With DFT (PBEsol), we obtain for lanthanum substituting for scandium (8-fold site) in Sc4IrPt2Zn (space group R-3m) (substituted fraction x = 1/16) a density of states within about 0.4 eV of the Fermi level of 0.611 states/eV per atom. With hybrid DFT (HSE06), we obtain for a two-dimensional (2D) nanosheet of stannous chloride (space group C2/m) (1L) (remark: doubtful: the cells may differ in a second way, such as a distortion that only some of them made, so their differences needn't come from the stated change) an ionization energy of 6.9 eV. Experimentally, SnCl2 (Pnma) has an ionisation energy of 6.6 eV (film, UPS). Calculations on Mo3Co (space group Pm-3n) with PBEsol+DMFT yield a largest lasting moment of a d shell in the paramagnet of 0.489 μB and a largest instantaneous moment of a d shell of 1.761 μB. Calculations on Ni substituting for Pd in PdAl (space group P213) (1 in 16) with TM (remark: doubtful: it includes the strain energy of another functional's geometry) yield a substitution energy of 0.7 eV.